DFT results

B3Ba6S12Sb (P2_1/c, no. 14) | RPBE (remark: it relaxed far from the starting structure) | a 13.369 Å | b lattice parameter 21.617 Å | unit cell dimension c 8.819 Å | angle between the a and c axes 102.77 degrees
half-Heusler CoHfSb | revPBE | C33 261 GPa | C44 70.9 GPa | C66 70.9 GPa
Ba4Cl2Ge3S9 (P6_3, no. 173), geometry optimized at the r²SCAN+rVV10 level | mTASK | calculated smallest direct gap 4.15 eV; vs experimental value: band gap 2.91 eV (hexagonal)
spinel trigermanium tetranitride | B3LYP | C33 378 GPa | C44 237 GPa | C66 237 GPa
B3Ba6BiS12 (P2_1/c, no. 14) | MS2 | a 12.975 Å | b lattice parameter 21.187 Å | unit cell dimension c 8.428 Å | angle between the a and c axes 101.79 degrees
C15 Ir2Y (Fd-3m, no. 227) | revTPSS | volume per atom 17.6 Å^3/atom; vs experimental value: volume 17.58 Å³/atom (diffraction)
CuNb3O8 (P2_1/c, no. 14) | DFT (LDA) | ΔHf -2.66 eV atom⁻¹
rock-salt zirconium(IV) carbide | DFT (r2SCAN) | bulk modulus 231 GPa; vs experimental value: bulk modulus 220 GPa (single crystal, 298 K)
CsCl-type HoRh | AM05 (remark: 4f moments left out) | Rh spin moment 0.00 μB
Ba2HgS5 (Pnma, no. 62) | AM05 | a 12.093 Å | b lattice parameter 8.660 Å | unit cell dimension c 8.382 Å; vs experimental value: a = 12.19, b = 8.677, c = 8.371 Å (293 K, diffraction, on the paper's own axes)
Ba3Er2P4S16 (Pbcn, no. 60) | BEEF-vdW | volume per atom 26.0 Å^3/atom; vs experimental value: volume 24.56 Å³/atom (293 K, diffraction)
Ce3Ga3Ge2O10S3 (P-62c, no. 190), with r2SCAN cell and atomic positions | LC-ωPBE | calculated electronic band gap 8.93 eV